crystal & space group & system & theory & remark & result & observed \\
\hline
Ba2AuCuAs2 & P-6m2 & - & HSE06 & - & density of states within about 0.2 eV of the Fermi level 0.021 states/eV per atom & - \\
FeNiPt2 & P2/m & - & r2SCAN & - & density of states within about 0.2 eV of the Fermi level 0.662 states/eV per atom; mean Fermi velocity 4.498 10⁵ m/s; spin polarisation near the Fermi level -51.14 %; largest spin moment on one atom 3.246 μB & - \\
Cu3NiPt4 & P4/mmm & +3% uniaxial strain along [100], other dimensions held & r2SCAN & - & density of states within about 0.2 eV of the Fermi level 0.651 states/eV per atom; spin polarisation near the Fermi level -32.84 %; largest spin moment on one atom 1.141 μB; energy relative to the unstrained cell 10.46 meV/atom; uniaxial stress, positive in tension 8.202 GPa & - \\
SnZr2 & I4/mcm & - & OFR2 & - & density of states within about 0.2 eV of the Fermi level 0.471 states/eV per atom & - \\
Heusler-type Mn3Si & - & -1% uniaxial strain along [111] & v2-sregTM & - & density of states within about 0.2 eV of the Fermi level 0.570 states/eV per atom; mean Fermi velocity 2.406 10⁵ m/s; spin polarisation near the Fermi level -55.50 %; largest spin moment on one atom 1.470 μB & unstrained Mn3Si (Fm-3m): ordered moment 0.19 μB (single crystal, for Mn, single-crystal neutron diffraction) \\
C4Mo2TaW & P3m1 & +2% biaxial strain in the (0001) plane & LDA & - & density of states within about 0.2 eV of the Fermi level 0.331 states/eV per atom; energy relative to the unstrained cell 18.64 meV/atom; mean in-plane stress, positive in tension 15.10 GPa & - \\
Ti4MoCo & Cmmm & - & SCAN+rVV10 & - & density of states within about 0.2 eV of the Fermi level 1.357 states/eV per atom & - \\
Au8TaZr & P4/m & - & r2SCAN & - & density of states within about 0.2 eV of the Fermi level 0.543 states/eV per atom & - \\
Ge2IrNi & P21/m & - & HSE06 & - & density of states within about 0.2 eV of the Fermi level 0.219 states/eV per atom & - \\
Ba3GaIn2Mg3 & P-62m & +3% biaxial strain in the (11-20) plane, other dimensions held & PBEsol & - & density of states within about 0.2 eV of the Fermi level 0.908 states/eV per atom; energy relative to the unstrained cell 10.88 meV/atom; mean in-plane stress, positive in tension 1.759 GPa & - \\
CaAg2Ga3 & P6/mmm & - & rMGGAC & - & density of states within about 0.2 eV of the Fermi level 0.261 states/eV per atom & - \\
ZrTi2N3 & I4/mmm & -2.25% uniaxial strain along [110], other dimensions held & r2SCAN & - & density of states within about 0.2 eV of the Fermi level 0.370 states/eV per atom; energy relative to the unstrained cell 10.24 meV/atom; uniaxial stress, positive in tension -14.37 GPa & - \\
MnPd2Ga & I4/mmm & - & r2SCAN & - & density of states within about 0.2 eV of the Fermi level 0.427 states/eV per atom; mean Fermi velocity 5.708 10⁵ m/s; spin polarisation near the Fermi level -17.69 %; largest spin moment on one atom 3.954 μB & - \\
F6InTi & R-3 & - & LDA & doubtful: it relaxed to a cell whose proportions differ from the given one's by over 8% & density of states within about 0.2 eV of the Fermi level 0.412 states/eV per atom; largest spin moment on one atom 0.000 μB & - \\
AlAuPtSc & F-43m & - & r²SCAN+D3(BJ)-ATM & - & density of states within about 0.2 eV of the Fermi level 0.431 states/eV per atom; mean Fermi velocity 7.678 10⁵ m/s & - \\
SbTe & Fm-3m & - & LDA & - & density of states within about 0.2 eV of the Fermi level 0.665 states/eV per atom; mean Fermi velocity 13.47 10⁵ m/s & - \\